* NiSn (P63/mmc): PBEsol+DMFT largest lasting moment of a d shell in the paramagnet 0.050 μB, largest instantaneous moment of a d shell 0.969 μB, mass enhancement of the quasiparticles 1.207
* MgPt5P (P4/mmm): LAK density of states within about 0.4 eV of the Fermi level 0.380 states/eV per atom
* SrInN, (100) slab, thickness t ≈ 10 Å (ordered-cell indices), Ag substitution at the outermost In sites: HSE06 (remark: doubtful: the run may have ended in a false, metastable or unconverged electronic or spin state) calculated band gap 0.00 eV
* Sb4S3Te3 (P1), Sb-site Pb (next to 2 S), 1 in every 12 substituted: LDA calculated widest gap near the Fermi level 0.443 eV, calculated gap between filled and empty levels 0.000 eV
* CdHgTe2, Hg-site Cu in a sheet, 1 in every 8 substituted: PBEsol (remark: doubtful) work function 5.05 eV
* rubidium hexatitanate (Rb2Ti6O13) (C2/m), neutral O monovacancy (site 3 of 7), 42-atom cell, μi = μi(pure element): r2SCAN+D3(BJ) defect formation energy 6.09 eV
* BaNi3 (R-3m): SevenNet-l3i5 (machine-learned potential) volume 19.1 Å³ per atom
* Zr6In2N (Fm-3m), N-site P, 1 in every 4 substituted: r2SCAN+D3(BJ)-ATM density of states within about 0.4 eV of the Fermi level 0.896 states/eV per atom
* Pd6SnTe2 (P-62m): PBEsol bulk modulus 144 GPa
* SrTl3, (111) slab, thickness ~8 Å, Ba replacing the outermost Sr atoms: r2SCAN calculated band gap 0.00 eV
* Pb2SeTe (C2/m), neutral Se vacancy (site 2 of 2), 36-atom cell: r2SCAN calculated widest gap near the Fermi level 0.201 eV, calculated gap between filled and empty levels 0.158 eV [lab value: undoped PbSe0.5Te0.5 (alloy, Fm-3m): band gap = 0.3 eV (300 K, optical gap)]
* keithconnite (Pd20Te7), Pd-site Mo (site 1 of 4), 1 in every 20 substituted: TM (remark: doubtful: it includes the strain energy of another functional's geometry) substitution energy 1.57 eV